Simulation summary

Compound	Symmetry	System	Method	Remark	Result	expt.
GaSiO3	No. 162	-	AM05	-	mean electronic dielectric constant ε∞ 3.470; mean long-wavelength refractive index 1.863; birefringence (ne − no) 0.077	-
Hf3C2N	No. 139	-	optB88-vdW	-	density of electronic states g(E) within roughly 0.2 eV on either side of the Fermi level 0.199 states/eV per atom	-
MgMoN2	P63/mmc	+1.6% biaxial strain in the (11-20) plane	SCAN	-	cell volume per atom 10 Å3/atom	unstrained MgMoN2 (P63/mmc): volume = 9.68 Å³/atom (298 K, diffraction)
CeAu2Al	No. 225	-	PBEsol	-	cell volume per atom 20 Å3/atom	-
Mg3Te2S	No. 9	-	M05-2X	-	theoretical band gap 5.2 eV	-
In3GaN2Sb2	No. 12	-	HSE06	-	theoretical band gap 0.0 eV	-
InPS3	No. 36	-	r2SCAN+D3(BJ)	-	cell volume per atom 21 Å3/atom	-
In2AlN3	No. 156	-0.5% uniaxial strain along [0001]	SevenNet-0+D3(BJ) (machine-learned potential)	-	elastic strain energy 0.284 meV atom⁻¹; uniaxial stress (tension positive) -1.312 GPa	-
Cu2CdSiSe4	No. 121	-	r²SCAN	without LO-TO splitting	highest-frequency Γ mode without LO–TO splitting 406 1/cm	-
In2Se	R-3m	-	r²SCAN	-	softest optical mode frequency at q = 0 (negative if unstable) 47.20 1/cm	-
SrK2O2	No. 12	-	rVV10	-	highest Γ-point phonon frequency of the simulation cell 373.9 1/cm	-
ZrTaVSi6	No. 3	-	BLYP	-	theoretical band gap 0.0 eV	-
In2Al3P4Sb	No. 160	-	LDA	-	heat of formation -0.3 eV atom⁻¹	-
Hf8Ir2AgAu	No. 139	-	PBEsol	-	cell volume per atom 19 Å3/atom	-
Ba2ZnCd	No. 123	-	r²SCAN	-	heat of formation -0.2 eV atom⁻¹	-
Y2SbSe	No. 12	-	OFR2	-	cell volume per atom 26 Å3/atom	-
Y2TeS	R-3m	-	MS0	-	heat of formation -1.8 eV atom⁻¹	-
In4NAs3	P3m1	on the lattice of In4NP3	HSE06	-	density of electronic states g(E) within roughly 0.2 eV on either side of the Fermi level 0.043 states/eV per atom	-
La3ScS4	No. 221	-	r²SCAN	-	cell volume per atom 24 Å3/atom	-
Sc3CoIrSn	No. 139	-	r²SCAN	doubtful: it relaxed to a cell whose proportions differ from the given one's by over 8%	net spin moment 0.2 μB per atom	-
O1-NiO2	P-3m1	-	LDA+U	doubtful: it relaxed to a cell whose proportions differ from the given one's by over 8%	cell volume per atom 9 Å3/atom	-
CuPtAg4	C2/m	-	r²SCAN	-	density of electronic states g(E) within roughly 0.2 eV on either side of the Fermi level 0.294 states/eV per atom	-
D019 MoIr3	-	-	PBEsol	-	phonon-limited in-plane resistivity ρab at 300 K 13.70 μΩ-cm; e-ph resistivity at 300 K (I ∥ c) 13.38 μΩ-cm; λe-ph 0.369; electron mean free path (EMFP) at 300 K 7.777 nm	-
InGaAlSbP4	Pm	-	r²SCAN	doubtful: the cell and its end members may not have kept one structure	mixing enthalpy with respect to Amm2 InGaAl2P4 and Amm2 InGaSb2P4 58.01 meV atom⁻¹	-
La3AlO	No. 221	-	r²SCAN	-	heat of formation -1.5 eV atom⁻¹	-
Nb3W3AlSn	No. 146	-	PET-OMAD-S (machine-learned potential)	-	B0 196 GPa	-
GaAlPSb	No. 24	-	HLE17	-	electron effective mass 0.12 m₀	-
CsKAuP	No. 11	-	HSE06	-	theoretical band gap 1.4 eV	-
InGaV2O8	No. 12	-	PBEsol+U	-	theoretical band gap 3.2 eV	-
Ba2CuO3	No. 71	-0.5% uniaxial strain along [001]	PBEsol+DMFT	-	highest long-lived on-site d-electron moment in the paramagnetic (PM) phase 0.052 Bohr magnetons; maximum instantaneous local moment of a d shell 0.689 Bohr magnetons; mass enhancement m*/m 1.202	-
dialuminum trisulfide	No. 12	-	PBEsol0	-	theoretical band gap 3.3 eV	Al2S3 (P61): band gap = 4.1 eV
LaCo2Al2B	P4/mmm	-	PBEsol	-	theoretical band gap 0.0 eV	-